HfSeTe (space group C2/m), nanosheet, 1 monolayer by r2SCAN+D3(BJ) => calculated smallest direct gap 0.432 eV
bismuth sulfobromide (space group P2₁/m), nanosheet, 3 monolayers by HSE06+D3 => calculated smallest direct gap 2.709 eV [experiment: BiSBr (Pnma): smallest direct gap 2.25 eV (nanostructure, optical absorption)]
Cs₅AuBr₄ (001) (space group I4/mmm), d_slab = 18.0 Å by HSE12 => calculated smallest direct gap 3.464 eV
Cu₂GaAsSe₄ (100) (space group I4̄2m), d_slab = 5.7 Å by hybrid DFT (HSE06) => calculated smallest direct gap 0.573 eV
ordered InP₀.₇₅Sb₀.₂₅ (112̄0) (space group R3m), d_slab = 10.7 Å by hybrid DFT (HSE06) => calculated smallest direct gap 1.358 eV
AgBGeO₄ (100) (space group I4̄), d_slab = 9.7 Å by hybrid DFT (HSE06) => calculated smallest direct gap 3.738 eV
PbGe₂F₆ (010) (space group C2/m), d_slab = 13.9 Å by DFT-LDA => calculated smallest direct gap 3.278 eV
SrGeN₂ (space group P2₁/c) by HSE12s+SOC => calculated smallest direct gap 4.177 eV
USbAsO6 (space group Cm), sheet, 2 layers by rVV10+U => calculated smallest direct gap 2.145 eV
ordered Mg₀.₄Hg₀.₂Zn₀.₄Se (space group I4̄m2) by DFT (PBEsol) => calculated smallest direct gap 0.888 eV
ordered In₀.₈Ga₀.₂P (space group I4̄) by GW (G0W0@PBEsol) => calculated smallest direct gap 1.393 eV [experiment: In0.8Ga0.2P (alloy, F-43m): band gap 1.54 eV (single crystal, 300 K, direct, absorption)]
Ga₂SnTe (110) (space group I4̄2d), d_slab = 8.7 Å by HISS+SOC => calculated smallest direct gap 1.374 eV
B5As3Sb2 (space group C2), (100) surface, 15.7 Å film by hybrid DFT (HSE06) => calculated smallest direct gap 0.901 eV
ordered In₀.₈Ga₀.₂As₀.₆Sb₀.₄ (010) (space group Cm), d_slab = 4.4 Å by hybrid DFT (HSE06) => calculated smallest direct gap 2.120 eV
ordered Sn₀.₅Ge₀.₅Bi₂Te₄ (space group P2/m), nanosheet, 2 monolayers by HSEsol => calculated smallest direct gap 1.011 eV, hole mass (harmonic mean over directions) 1.006 m_e
FeP4, (110) film, about 9 Å thick, with Sb for the outermost P by DFT-LDA => calculated smallest direct gap 0.590 eV